According to PBE+D3, ordered CdS₀.₈Se₀.₂ (space group No. 160) has a hole mass (harmonic mean over directions) of 0.322 m_e.
At the PBE level, AlIn₂N₄Y (space group No. 121) shows a formation energy of -0.6 eV per atom.
At the PBE level, AsGa₂InN₂ (space group No. 156) (at 6 GPa) shows a density of states within about 0.2 eV of the Fermi level of 0.172 states/eV per atom.
At the PET-OMat-S (machine-learned potential) level, CoCu₂Ni₂ (space group No. 166) shows a volume of 11 Å³ per atom.
According to PBE, GeNi₂ (space group No. 194) has a density of 8.822 g/cm³, a mean distance to the nearest neighbour of 2.399 Å, a lattice constant a of 4.028 Å, a lattice constant c of 5.092 Å and a mean distance from the Ni site to its first shell of neighbours of 2.581 Å. Experimentally, it has a = 3.934, c = 5.056 Å (B8_1).
At the PBE level, Fe₂Mn₂Ni₃Pd (space group No. 47) (under uniaxial strain of -1.5% in the [010] direction) shows a longest distance from Ni to its first shell of neighbours of 2.683 Å and a mean transverse strain of 0.574 %.
According to HSE06@PBE, orthorhombic MgGeN2 (space group Pna21) (+0.75% uniaxial strain along [001]) has a calculated band gap of 4.1 eV. Measurements on MgGeN2 (Pna21) find a band gap of 4.28 eV (film, optical transmittance).
At the PBEsol level, Cu₂In₂S₃Se (space group No. 5) (biaxially strained by -1.5% in the (001) plane) shows a longest distance from Cu to its first shell of neighbours of 2.423 Å and a strain normal to the (001) plane of 1.744 %.
At the PBEsol level, ordered PbGe₀.₅Sn₀.₅ (space group No. 156) (remark: without LO-TO splitting) shows a highest zone-center phonon frequency of 202 cm⁻¹.
At the SCAN level, low-temperature AsLi₃O₄ (under uniaxial strain of +1.2% in the [001] direction) shows a mean electron effective mass of 0.60 electron masses.
At the PET-OMat-S+D3(BJ) (machine-learned potential) level, AlAsGa₃P₃ (space group No. 160) (biaxially strained by -4.5% in the (112̄0) plane) shows a volume of 20 Å³ per atom.
According to rigid-ion Morse (force field), AlO₃Sc (space group No. 221) (remark: without LO-TO splitting) has a highest zone-center phonon frequency of 835 cm⁻¹.
According to PBE, CoKO₂ (space group No. 82) (biaxially strained by +0.75% in the (001) plane) has a volume of 15 Å³ per atom. In the lab, unstrained CoKO2 (P4/nmm) shows a volume of 14.36 Å³/atom (diffraction).
According to PBE, CuPt-ordered InGaSb2 (space group R3m) (at 2 GPa) (remark: without LO-TO splitting) has a highest zone-center phonon frequency of 214 cm⁻¹.
At the LDA (VWN) level, omega-Ta (space group No. 191) shows a mean Fermi velocity of 4.594 10⁵ m/s.
According to GFN1-xTB (tight binding), ordered W₀.₇₅Mo₀.₂₅Se₂ (space group No. 25) (at 6 GPa) has a hole mass (harmonic mean over directions) of 0.408 m_e.
At the BLYP level, cubic F₆K₂Si (under uniaxial strain of -0.8% in the [001] direction) shows an energy relative to the unstrained cell of 0.087 meV/atom and a uniaxial stress, positive in tension of -0.208 GPa.
According to PBEsol, ordered InP₀.₇₅As₀.₂₅ (space group No. 156) (remark: doubtful: the gap is so narrow that the bands may be inverted) has a hole mass (harmonic mean over directions) of 0.081 m_e.
According to rev-vdW-DF2, SnWS2Se2 (space group P2/m) (at 2 GPa) has a longest distance from S to its first shell of neighbours of 2.675 Å and a change in volume of -4.903 %.
According to r2SCAN, CoNbNiRu (space group No. 47) has a density of states within about 0.2 eV of the Fermi level of 0.559 states/eV per atom, a mean Fermi velocity of 4.253 10⁵ m/s, a spin polarisation near the Fermi level of -51.29 % and a largest spin moment on one atom of 1.454 μB.
At the r2SCAN level, ordered In₀.₈Ga₀.₂As (space group No. 160) (remark: doubtful: so small a gap may close between the k-points) shows a calculated band gap of 0.1 eV. In experiments on In0.8Ga0.2As (alloy, F-43m), the band gap is 0.51 eV (film, 300 K, direct; epitaxial single crystal on (100) GaAs, n = 1e17-1e18 cm-3, electroreflectance).
According to r2SCAN, ordered Hf₀.₇₅Zr₀.₂₅O₂ (space group No. 2) has a formation energy of -3.7 eV per atom.
At the LDA level, O₆SiSnZn₂ (space group No. 146) shows a volume of 10 Å³ per atom.
According to PET-OMat-S (machine-learned potential), Ba₂CaMoO₆ (space group No. 225) (biaxially strained by -3% in the (001) plane) has an energy relative to the unstrained cell of 22.15 meV/atom and a mean in-plane stress, positive in tension of -8.318 GPa.
At the r2SCAN level, AgH₂N (space group No. 82) (remark: doubtful: it includes the strain energy of another functional's geometry) shows a formation energy of 0.1 eV per atom.
According to GW (G0W0 from LDA), cubic SrSnO3 (space group Pm-3m) has a calculated band gap of 2.6 eV. In experiments on SrSnO3 (Pnma), the band gap is 4.0 eV (approximate value).
At the PBEsol level, FeOF (space group Pmn21) (-3.6% biaxial strain in the (001) plane) shows a net magnetic moment of 0.0 μB per atom.
At the PBEsol level, Bi₃CuHfTi (space group No. 25) (shear strain of +6.75% between the [001] and [100] directions) shows a density of states within about 0.2 eV of the Fermi level of 0.663 states/eV per atom, an energy relative to the unstrained cell of 8.604 meV/atom and a shear stress of 1.806 GPa.
At the SCAN level, Cl₂Mg (space group No. 136) (biaxially strained by +2% in the (001) plane) shows a hole mass (harmonic mean over directions) of 1.545 m_e, an energy relative to the unstrained cell of 3.833 meV/atom and a mean in-plane stress, positive in tension of 1.402 GPa.
At the PBEsol level, CdGeH₂O₄ (space group No. 6) shows a static dielectric constant of 16.
At the RPBE level, Au₄BiIn₇ (space group No. 38) (biaxially strained by +0.8% in the (100) plane) shows a density of states within about 0.4 eV of the Fermi level of 0.368 states/eV per atom and a mean in-plane stress, positive in tension of 0.543 GPa.
At the PBE level, AlGaO₆Sc₂ (space group No. 146) (remark: doubtful) shows a hole mass (harmonic mean over directions) of 1.317 m_e.